First-principles data

Co2PdPt2 (C2/m) | DFT-r2SCAN | magnetization M 1.0 μB/atom
Fe5CoNi (Cm), -4.5% biaxial strain in the (100) plane | GAM | V/N 12 A^3/atom
Ga7AlP2Sb6 (R3m) | DFT-PBEsol | V/N 26 A^3/atom
L12 Pt3Ag (Pm-3m), +1% uniaxial strain along [110] | WC | calculated E_gap 0.0 eV
Zn3CdHgSeTe4 (Pm), +1.5% uniaxial strain along [010] | HSEsol | calculated E_gap 0.7 eV
Ag3AsS4 (Pmn21), at 0.5 GPa | DFT-PBEsol (remark: doubtful: the gap is so narrow that the bands may be inverted) | effective mass of electrons 0.08 m_e
FeWO4 (P-1) | DFT-HSE06 | largest local magnetic moment (spin contribution) 3.671 μB; vs measured: FeWO4 (P2/c): ordered moment = 4.75 μB (for Fe, 30 K, neutron powder diffraction)
C12H11Cl3CoN6 (P-1), at 2 GPa | r²SCAN+D3(BJ) | lowest ω_opt(Γ) (< 0 if imaginary) 20.11 cm⁻¹
C7H5NO5 (P-1), -1.6% biaxial strain in the (100) plane | HSE06+D3 (remark: doubtful) | effective mass of electrons 2.90 m_e
NaLiV2Se3S (C2/m) | DFT-HSE06 | length of lattice vector a 28.30 angstrom | lattice parameter b 3.362 angstrom | unit cell dimension c 5.824 angstrom | volumetric mass density 4.910 g/cc | mean NN distance 2.504 angstrom | lattice parameter β (conventional cell) 101.8 °
NaGeBiTe3 (P3m1), +2% uniaxial strain along [0001], other dimensions held | DFT-HSE06 | effective mass of electrons 0.18 m_e
CaPb3Ge2O8 (C2) | DFT-r2SCAN | V/N 15 A^3/atom